DFT results

Crystal & Symmetry & Case & observed & Functional & Remark & Result \\
\hline
Ga3AlP3As & Cm & -1.5% biaxial strain in the (001) plane & - & DFT (PBE) & - & lattice parameter a 12.85 angstrom; unit cell dimension b 3.876 angstrom; c lattice constant 6.871 angstrom; ρ_calc 3.974 g/cm3; nearest-neighbor distance averaged over all atoms 2.374 angstrom; minimum distance from P to its nearest neighbors 2.361 angstrom \\
RhPt & R-3m & - & - & DFT (PBEsol) & - & density of states within about 0.2 eV of the Fermi energy 1.653 states/eV per atom; mean Fermi velocity ⟨vF⟩ 4.362 10⁵ m/s \\
LaCo3B4O12 & R32 & +3% biaxial strain in the (0001) plane & - & LAK & - & calculated lowest direct band-gap energy E_dir 1.916 eV \\
L12 Pt3Ag & - & +0.5% biaxial strain in the (110) plane & - & WC & doubtful & mean Fermi velocity ⟨vF⟩ 4.022 10⁵ m/s \\
LaAgCoGe2 & I-4m2 & on the lattice of LaCuCoGe2 & - & DFT (PBEsol) & - & nearest-neighbor distance averaged over all atoms 2.584 angstrom; mean Ag-site bond distance (CN = 4) 2.438 angstrom \\
Hf2NbCN2 & Imm2 & - & - & PET-OMat-S (machine-learned potential) & - & bulk modulus K 253 GPa \\
GaB3As4 & R3m & - & - & DFT (PBEsol) & - & V/N 16.0 Å³/atom \\
MgZn3O4 & R-3m & - & - & SevenNet-l3i5 (machine-learned potential) & - & V/N 10.1 Å³/atom \\
In3GaP4 & P-43m & - & - & DFT (PBEsol) & doubtful & one-third of the trace of the high-frequency dielectric tensor 11.77; directionally averaged long-wavelength refractive index 3.431 \\
B1 yttrium nitride & - & +0.8% uniaxial strain along [110] & unstrained YN (Fm-3m): smallest direct gap 1.45 eV (powder, optical absorption edge) & GW (G0W0 from PBE) & - & calculated lowest direct band-gap energy E_dir 0.965 eV \\
zinc-blende SiGe & F-43m & - & - & DFT (PBEsol) & - & bulk modulus K 82 GPa \\
GeCdSeTe & P-6m2 & - & - & SCAN & doubtful: it includes the strain energy of another functional's geometry & formation energy per atom -0.10 eV/atom \\